Simulation summary

At the LDA level, trigonal HfSSe (P3m1, trigonal) shows a mean atomic volume of 22 Å³ per atom. At the GGA-PBE level, InGa3Al2N6 (Cm) shows a mean atomic volume of 12 Å³ per atom. At the rev-vdW-DF2 level, hexagonal WMoTe<sub>4</sub> (P-6m2, hexagonal) (remark: without LO-TO splitting) shows a highest-frequency Γ mode without LO–TO splitting of 282 1/cm. According to PBE+D3(BJ), monoclinic HfMoS<sub>4</sub> (Pm, monoclinic) (-2% (001) biaxial strain) has a near-Fermi-level density of states (DOS, window half-width ≈ 0.2 eV) of 0.520 states/eV per atom, an E<sub>strain</sub> of 10.98 meV/atom and an average in-plane stress (σ<sub>xx</sub> + σ<sub>yy</sub>)/2 (tensile > 0) of -4.644 GPa. According to LDA, orthorhombic Fe<sub>3</sub>NiB<sub>2</sub> (Fmm2, orthorhombic) (-3% strain along the [001] axis, no transverse cell relaxation) has a net magnetization of 0.9 Bohr magnetons per atom. At the PBE+D3(BJ) level, trigonal MoVS<sub>3</sub>Se (P3m1, trigonal) shows a net magnetization of 0.1 Bohr magnetons per atom. At the GGA-PBE level, Ti3Si3N8 (P-6) shows an E<sub>f</sub> of -1.1 eV per atom. At the GGA-PBE level, B1 CdS shows a mean atomic volume of 21 Å³ per atom. In the lab, CdS (F-43m) shows a volume of 24.81 Å³/atom (diffraction). At the rigid-ion Morse (force field) level, SnSiO4 (F222) (-1% biaxial strain in the (001) plane) shows an E<sub>strain</sub> of 0.809 meV/atom and an average in-plane stress (σ<sub>xx</sub> + σ<sub>yy</sub>)/2 (tensile > 0) of -0.697 GPa. At the MACE-MPA-0 (machine-learned potential) level, tetragonal CoNi<sub>4</sub>Si<sub>10</sub> (I4/m, tetragonal) (+1% (001) biaxial strain) shows a mean atomic volume of 13 Å³ per atom. According to GGA-PBEsol, D019 Mg<sub>3</sub>Sn has a ρ of 3.604 g cm⁻³, an average nearest-neighbor distance of 3.129 Å, an a-axis length of 6.277 Å, a lattice constant c of 5.174 Å and an avg. NN distance at the Sn site (9 neighbors) of 3.147 Å. According to r²SCAN, trigonal In<sub>3</sub>Te<sub>2</sub>S (P-3m1, trigonal) has a near-Fermi-level density of states (DOS, window half-width ≈ 0.2 eV) of 0.432 states/eV per atom. According to MACE-MPA-0 (machine-learned potential), Cs2InYBr6 (Fm-3m) has a mean atomic volume of 44 Å³ per atom. According to PET-OMat-S (machine-learned potential), CoAuRuAl (Pmmm) (at 9 GPa) has a mean atomic volume of 13 Å³ per atom. At the GGA-PBEsol level, monoclinic RuPdPt<sub>2</sub>Ge<sub>4</sub> (Pm, monoclinic) shows a mean atomic volume of 16 Å³ per atom. According to revPBE+D3, trigonal Mg<sub>6</sub>S<sub>3</sub>Te<sub>2</sub>Se (P31m, trigonal) has a calculated minimum vertical band gap of 2.286 eV. According to SCAN, triclinic Hf<sub>3</sub>ZrO<sub>8</sub> (P1, triclinic) (-1.5% (001) biaxial strain) (remark: doubtful) has an effective mass of electrons of 1.64 m0. At the GGA-PBEsol level, cubic TiMo<sub>3</sub> (Pm-3n, cubic) shows a near-Fermi-level density of states (DOS, window half-width ≈ 0.2 eV) of 0.934 states/eV per atom. At the GGA-PBEsol level, CuPt-ordered InGaSb<sub>2</sub> (R3m, rhombohedral) (+2% biaxial (11-20) strain at constant perpendicular cell length) shows a near-Fermi-level density of states (DOS, window half-width ≈ 0.2 eV) of 0.034 states/eV per atom, an E<sub>strain</sub> of 8.372 meV/atom and an average in-plane stress (σ<sub>xx</sub> + σ<sub>yy</sub>)/2 (tensile > 0) of 2.027 GPa. According to TPSS, monoclinic Li<sub>4</sub>RuIrO<sub>6</sub> (C2, monoclinic) (+2.4% biaxial (010) strain at constant perpendicular cell length) has a net magnetization of 0.1 Bohr magnetons per atom. According to GGA-PBEsol, orthorhombic TaNbN<sub>2</sub> (Imm2, orthorhombic) has a transverse elastic wave velocity in the polycrystal of 4.700 km s⁻¹ and a Debye characteristic temperature from elastic data of 702.2 K. At the GGA-PBE level, CdHgNi4O8 (I-4m2) shows a mean atomic volume of 11 Å³ per atom. At the GGA-PBEsol level, orthorhombic HfSn<sub>3</sub>O<sub>8</sub> (C222, orthorhombic) (-2.25% biaxial (001) strain at constant perpendicular cell length) shows a calculated minimum vertical band gap of 2.859 eV. At the GGA-PBEsol level, orthorhombic CoNiSi<sub>2</sub> (Pmc2<sub>1</sub>, orthorhombic) (+1.5% (010) biaxial strain) shows a near-Fermi-level density of states (DOS, window half-width ≈ 0.2 eV) of 0.363 states/eV per atom. At the GGA-PBEsol level, tetragonal NbAs (I4<sub>1</sub>md, tetragonal) (+3% biaxial (100) strain at constant perpendicular cell length) shows an E<sub>strain</sub> of 33.68 meV/atom and an average in-plane stress (σ<sub>xx</sub> + σ<sub>yy</sub>)/2 (tensile > 0) of 10.06 GPa. According to LAK, cubic NiHg (Pm-3m, cubic) has a calculated electronic band gap of 0.0 eV. According to GGA-PBE, orthorhombic Cs<sub>2</sub>Zn<sub>3</sub>GeAs<sub>4</sub> (C222, orthorhombic) (lattice fixed to that of Rb<sub>2</sub>Zn<sub>3</sub>GeAs<sub>4</sub>) has a calculated electronic band gap of 0.0 eV. At the GGA-PBEsol level, rhombohedral Sc<sub>2</sub>O<sub>3</sub> (R-3c, rhombohedral) (remark: doubtful) shows a hole effective mass m<sub>h</sub>* harmonically averaged over directions of 1.504 m0. At the PET-OMAD-S+D3(BJ) (machine-learned potential) level, tetragonal YLuV<sub>2</sub>O<sub>8</sub> (I-4m2, tetragonal) (+1% (001) biaxial strain) shows a mean atomic volume of 13 Å³ per atom. According to PBE+D3(BJ), hexagonal LiGaGe (P6<sub>3</sub>mc, hexagonal) (-2% (0001) biaxial strain) (remark: doubtful) has a near-Fermi-level density of states (DOS, window half-width ≈ 0.2 eV) of 0.058 states/eV per atom. At the GGA-PBE level, monoclinic Pt<sub>4</sub>Ni<sub>4</sub>Ge<sub>3</sub>Si<sub>5</sub> (Pm, monoclinic) (remark: doubtful: it includes the strain energy of another functional's geometry) shows an E<sub>f</sub> of -0.5 eV per atom. At the GGA-PBEsol level, tetragonal K<sub>2</sub>Zn<sub>6</sub>O<sub>7</sub> (P4<sub>2</sub>/mnm, tetragonal) (-2.4% (001) biaxial strain) shows an E<sub>strain</sub> of 7.112 meV/atom and an average in-plane stress (σ<sub>xx</sub> + σ<sub>yy</sub>)/2 (tensile > 0) of -3.462 GPa.